Pb2GeSiO8 in #12 was studied in PBEsol (remark: doubtful: the gap is so narrow that the bands may be crossed or inverted), where its calculated band gap equals 0.06 eV.
Na2SrCdSb2 in #26 was studied in HSE06+D3(BJ), where its calculated band gap equals 0.89 eV.
SrZrTe3 in P63/mmc (on the lattice of BaZrTe3) was studied in PBE, where its calculated band gap equals 0.00 eV.
Within PBE, PbGeSi2O8 in P3 is found to have a calculated band gap of 1.74 eV.
Zr3Si3P8 in P-6 (at 5 GPa) was studied in r²SCAN, where its calculated band gap equals 0.00 eV.
A free-standing 2D crystal of niobium diselenide (NbSe2) (under an in-plane biaxial strain of -2.4%) was studied in r²SCAN, where its calculated band gap equals 0.00 eV.
Within LDA, K2SeBr6 in Fm-3m is found to have a calculated band gap of 1.24 eV.
gamma-dicalcium silicate (+2% (100) biaxial strain, out-of-plane dimension fixed) was studied in PBEsol, where its calculated band gap equals 4.09 eV.
Experiment gives Mg0.5Zn0.5O (alloy) a band gap of 4.5 eV (film, metastable solid solution). Within HSE06@PBE, ordered Mg0.5Zn0.5O in #123 (-0.8% axial strain in the [110] direction) is found to have a calculated band gap of 3.28 eV.
TiSnS4 in P3m1 (at 0.5 GPa) was studied in HSE06, where its calculated band gap equals 1.10 eV.
Within PBEsol, a free-standing 2D crystal of CdGeI4 is found to have a calculated band gap of 1.95 eV.
Experimentally, unstrained ZrO2 (tetragonal, P42/nmc) has a band gap of 5.8 eV. Within LDA, ZrO2 in P42/nmc (-3% biaxial strain in the (110) plane) is found to have a calculated band gap of 3.74 eV.
As measured, GaAlO3 (alloy, R-3c) has a band gap of 6.45 eV (film, XPS energy-loss onset). Within PBE0@PBE, GaAlO3 in Cm is found to have a calculated band gap of 5.72 eV.
ordered AlP0.5Sb0.5 in #115 (+3.6% shear, axes [110] and [001]) was studied in HSE06@PBE, where its calculated band gap equals 1.15 eV.
Within r2SCAN+rVV10, AlTlNP in #156 is found to have a calculated band gap of 0.00 eV.
Li2TaSbO6 in #148 was studied in HSE06@PBE, where its calculated band gap equals 4.67 eV.
Within PBE, Pd5Hg in #156 (under biaxial strain of -1% in the (11-20) plane) is found to have a calculated band gap of 0.00 eV.
Within PBE, CoAuIn2 in Cmmm (+2% biaxial strain in the (100) plane) is found to have a calculated band gap of 0.00 eV.
Experiment gives Ag2O (Pn-3m) a band gap of 1.2 eV (300 K). cuprite-type silver oxide was studied in PBEsol (remark: doubtful: the gap is so narrow that the bands may be crossed or inverted), where its calculated band gap equals 0.07 eV.
RbPb2I5 in #140 (at 2 gigapascals) was studied in PBE0@PBE, where its calculated band gap equals 3.21 eV.
Within HSE06@PBE, W4S7Se in P3m1 is found to have a calculated band gap of 1.32 eV.
As measured, CoSbS (Pbca) at ambient pressure has a band gap of 0.69 eV (polycrystal, Arrhenius slope of the intrinsic resistivity above 700 K). costibite (cobalt antimony sulfide) (at 7.5 gigapascals) was studied in r2SCAN+rVV10, where its calculated band gap equals 0.00 eV.
ordered Ge0.5Si0.5O2 in #65 (under biaxial strain of -1% in the (100) plane) was studied in PBE, where its calculated band gap equals 3.13 eV.
Zr2HfO6 in #71 was studied in PBEsol, where its calculated band gap equals 3.39 eV.